With r2SCAN, we obtain for hafnium vanadium carbide (HfV3C4) in C2/m a crystal density of 8.018 g/cm^3, an average nearest-neighbour interatomic distance of 2.068 Å, a unit-cell edge length a of 9.998 Å, a b of 3.022 Å, a lattice parameter c of 5.280 Å and a lattice angle β of the conventional cell of 99.93 degrees.

With PBEsol, we obtain for C2CrN2Nb3 in Cm a crystal density of 7.726 g/cm^3, an average nearest-neighbour interatomic distance of 2.119 Å, a unit-cell edge length a of 7.506 Å, a b of 2.933 Å, a lattice parameter c of 7.514 Å and a lattice angle β of the conventional cell of 95.91 degrees.

Calculations on TaReS3Te in P3m1 with PBE+D3(BJ) yield a crystal density of 8.279 g/cm^3, an average nearest-neighbour interatomic distance of 2.481 Å, a unit-cell edge length a of 3.353 Å, a lattice parameter c of 12.17 Å and a ⟨d_NN⟩ (Re site, 6-fold coordination) of 2.407 Å.

With PBE, we obtain for Na2OTe in P-6m2 (P = 5 GPa) a crystal density of 4.231 g/cm^3, an average nearest-neighbour interatomic distance of 2.433 Å and a ⟨d_NN⟩ (Te site, 7-fold coordination) of 3.156 Å.

With PBEsol, we obtain for As2Ga3Sb in Imm2 a crystal density of 5.428 g/cm^3, an average nearest-neighbour interatomic distance of 2.480 Å, a unit-cell edge length a of 4.109 Å, a b of 12.32 Å, a lattice parameter c of 5.809 Å and a ⟨d_NN⟩ (Sb site, 4-fold coordination) of 2.619 Å.

With r2SCAN, we obtain for CN5V6 in P2/m a crystal density of 6.161 g/cm^3, an average nearest-neighbour interatomic distance of 2.033 Å, a unit-cell edge length a of 5.032 Å, a b of 2.909 Å, a lattice parameter c of 7.138 Å and a lattice angle β of the conventional cell of 90.08 degrees.

Calculations on silver copper nitride (AgCuN) in P6_3/mmc with PBEsol yield a crystal density of 8.218 g/cm^3, an average nearest-neighbour interatomic distance of 2.175 Å, a unit-cell edge length a of 3.241 Å, a lattice parameter c of 8.235 Å and a ⟨d_NN⟩ (Cu site, 3-fold coordination) of 1.871 Å.

Calculations on SnGeSiO6 in P2 with r2SCAN yield a crystal density of 3.375 g/cm^3, an average nearest-neighbour interatomic distance of 1.686 Å, a unit-cell edge length a of 5.345 Å, a b of 5.994 Å, a lattice parameter c of 5.496 Å and a lattice angle β of the conventional cell of 118.2 degrees.

Calculations on Ni4N in Pm-3m with PBEsol yield a crystal density of 8.335 g/cm^3, an average nearest-neighbour interatomic distance of 1.989 Å, a unit-cell edge length a of 3.673 Å and an avg. 1NN shell distance (Ni site) of 2.344 Å. Experiment gives it a = 3.72 Å (cubic, Fe4N type).

Calculations on Y3ScO6 in R3 with PBEsol yield a crystal density of 4.627 g/cm^3, an average nearest-neighbour interatomic distance of 2.153 Å, a unit-cell edge length a of 5.671 Å, a lattice parameter c of 15.76 Å and a ⟨d_NN⟩ (Y site, 6-fold coordination) of 2.273 Å.

Calculations on ReS3TeW in P3m1 with PBE+D3(BJ) yield a crystal density of 8.585 g/cm^3, an average nearest-neighbour interatomic distance of 2.455 Å, a unit-cell edge length a of 3.293 Å, a lattice parameter c of 12.23 Å and a ⟨d_NN⟩ (W site, 6-fold coordination) of 2.567 Å.

Calculations on zirconium oxide (ZrO2) in P4_2/nmc with PBEsol yield a crystal density of 6.152 g/cm^3, an average nearest-neighbour interatomic distance of 2.074 Å, a unit-cell edge length a of 3.584 Å and a ⟨d_NN⟩ (Zr site, 4-fold coordination) of 2.074 Å. When it is measured, the density is 6.1 g/cm³ (tetragonal) and a = 5.11 Å (tetragonal, face-centred fluorite-type cell).

With PBE+D3(BJ), we obtain for ScSe in F-43m a crystal density of 3.855 g/cm^3, an average nearest-neighbour interatomic distance of 2.588 Å, a unit-cell edge length a of 5.977 Å and a smallest separation between any scandium atom and another atom of 2.588 Å.

Calculations on Fe3Si in Fm-3m with PBE yield a crystal density of 7.389 g/cm^3, an average nearest-neighbour interatomic distance of 2.426 Å, a unit-cell edge length a of 5.602 Å and a ⟨d_NN⟩ (Si site, 8-fold coordination) of 2.426 Å. Measurements on it find a density of 7.25 g/cm³ (D0_3, from lattice parameters) and a = 5.662 Å (diffraction).

With PBE, we obtain for the Hf-Nb compound HfNb5 in P2/m a crystal density of 9.473 g/cm^3, an average nearest-neighbour interatomic distance of 2.846 Å, a unit-cell edge length a of 2.934 Å, a b of 4.674 Å, a lattice parameter c of 8.221 Å and a lattice angle β of the conventional cell of 90.21 degrees.

With PBE, we obtain for lead ruthenium tin oxide (Pb2RuSnO6) in Pmm2 a crystal density of 8.901 g/cm^3, an average nearest-neighbour interatomic distance of 2.115 Å, a unit-cell edge length a of 4.053 Å, a b of 8.266 Å, a lattice parameter c of 4.066 Å and a ⟨d_NN⟩ (Ru site, 5-fold coordination) of 2.019 Å.

Calculations on gallium aluminum phosphide (GaAl2P3) in Cm with PBE yield a crystal density of 2.873 g/cm^3, an average nearest-neighbour interatomic distance of 2.383 Å, a unit-cell edge length a of 6.743 Å, a b of 11.68 Å, a lattice parameter c of 6.743 Å and a lattice angle β of the conventional cell of 109.5 degrees.

Calculations on tantalum niobium molybdenum phosphide (TaNbMo2P4) in Pmm2 with r2SCAN yield a crystal density of 8.083 g/cm^3, an average nearest-neighbour interatomic distance of 2.486 Å, a unit-cell edge length a of 3.243 Å, a b of 3.279 Å, a lattice parameter c of 11.39 Å and a ⟨d_NN⟩ (Nb site, 6-fold coordination) of 2.513 Å.

With PBE, we obtain for CaPbF4 in P4/mmm a crystal density of 5.612 g/cm^3, an average nearest-neighbour interatomic distance of 2.455 Å, a unit-cell edge length a of 4.049 Å, a lattice parameter c of 5.835 Å and a ⟨d_NN⟩ (Pb site, 8-fold coordination) of 2.559 Å.

With PBEsol, we obtain for SeSnTe4Zn4 in R3m a crystal density of 6.416 g/cm^3, an average nearest-neighbour interatomic distance of 2.675 Å, a unit-cell edge length a of 4.125 Å, a lattice parameter c of 51.09 Å and a ⟨d_NN⟩ (Zn site, 6-fold coordination) of 2.831 Å.

With r2SCAN, we obtain for Hf2N2O in P2 a crystal density of 10.76 g/cm^3, an average nearest-neighbour interatomic distance of 2.077 Å, a unit-cell edge length a of 5.753 Å, a b of 5.411 Å, a lattice parameter c of 7.979 Å and a lattice angle β of the conventional cell of 94.59 degrees.

With PBE, we obtain for O6Si2Sn in C2 a crystal density of 3.357 g/cm^3, an average nearest-neighbour interatomic distance of 1.669 Å, a unit-cell edge length a of 9.363 Å, a b of 4.964 Å, a lattice parameter c of 5.766 Å and a lattice angle β of the conventional cell of 90.74 degrees.

Calculations on TaW3C2 in P63/mmc with PBEsol yield a crystal density of 16.41 g/cm^3, an average nearest-neighbour interatomic distance of 2.255 Å, a unit-cell edge length a of 3.005 Å, a lattice parameter c of 19.58 Å and a ⟨d_NN⟩ (Ta site, 12-fold coordination) of 2.985 Å.

Calculations on CNNbW in R3m with PBE yield a crystal density of 11.52 g/cm^3, an average nearest-neighbour interatomic distance of 2.160 Å, a unit-cell edge length a of 3.148 Å, a lattice parameter c of 15.25 Å and a ⟨d_NN⟩ (W site, 6-fold coordination) of 2.216 Å.

Calculations on MgSiP2 in Pna21 with PBEsol yield a crystal density of 2.278 g/cm^3, an average nearest-neighbour interatomic distance of 2.311 Å, a unit-cell edge length a of 6.548 Å, a b of 8.051 Å, a lattice parameter c of 6.324 Å and a ⟨d_NN⟩ (P site, 2-fold coordination) of 2.250 Å. Measurements on MgSiP2 (chalcopyrite, I-42d) find a density of 2.3 g/cm³ (298 K, X-ray).

With PBEsol, we obtain for neodymium selenide (Nd2Se3) in P-3m1 a crystal density of 6.458 g/cm^3, an average nearest-neighbour interatomic distance of 2.894 Å, a unit-cell edge length a of 4.644 Å, a lattice parameter c of 7.233 Å and an avg. 1NN shell distance (Se site) of 2.994 Å. Experimentally, Nd2Se3 (I-43d) has a density of 6.67 g/cm³.

Calculations on rock salt CsH with PBEsol yield a crystal density of 3.642 g/cm^3, an average nearest-neighbour interatomic distance of 3.125 Å, a unit-cell edge length a of 6.251 Å and a ⟨d_NN⟩ (Cs site, 6-fold coordination) of 3.125 Å. Experiment gives it a density of 3.41 g/cm³ (rock salt, X-ray density) and a = 6.389 Å (rock-salt).

Calculations on yttrium gallium nitride (YGaN2) in P3m1 with PBEsol yield a crystal density of 5.316 g/cm^3, an average nearest-neighbour interatomic distance of 2.034 Å, a unit-cell edge length a of 3.488 Å, a lattice parameter c of 16.60 Å and a ⟨d_NN⟩ (Y site, 4-fold coordination) of 2.197 Å.

Calculations on hafnium tantalum niobium nitride (HfTaNb4N6) in P3m1 with PBE yield a crystal density of 10.18 g/cm^3, an average nearest-neighbour interatomic distance of 2.235 Å, a unit-cell edge length a of 2.977 Å, a lattice parameter c of 17.33 Å and a ⟨d_NN⟩ (Hf site, 6-fold coordination) of 2.288 Å.

Calculations on rubidium copper sulfide (RbCu3S2) in C2/m with PBEsol yield a crystal density of 5.244 g/cm^3, an average nearest-neighbour interatomic distance of 2.424 Å, a unit-cell edge length a of 14.43 Å, a b of 3.846 Å, a lattice parameter c of 8.374 Å and a lattice angle β of the conventional cell of 111.9 degrees. Experiment gives it a = 14.813, b = 3.941, c = 8.364 Å (single crystal, 294 K, single-crystal diffraction, on the paper's own axes).

Calculations on lead tin telluride (PbSnTe2) in R-3m with PBE yield a crystal density of 7.059 g/cm^3, an average nearest-neighbour interatomic distance of 3.228 Å, a unit-cell edge length a of 4.587 Å, a lattice parameter c of 22.50 Å and a ⟨d_NN⟩ (Te site, 6-fold coordination) of 3.245 Å.

Calculations on rock salt CZr in Fm-3m (+3% uniaxial deformation along [001]) with PBE yield a crystal density of 6.435 g/cm^3, an average nearest-neighbour interatomic distance of 2.343 Å, a shortest C nearest-neighbour distance of 2.343 Å, a distance from carbon to the furthest atom in its first coordination sphere of 2.426 Å and a mean strain normal to the load axis of -0.513 %. In experiments on unstrained CZr (Fm-3m), the density is 6730 kg/m³, or 6.73 g/cm³.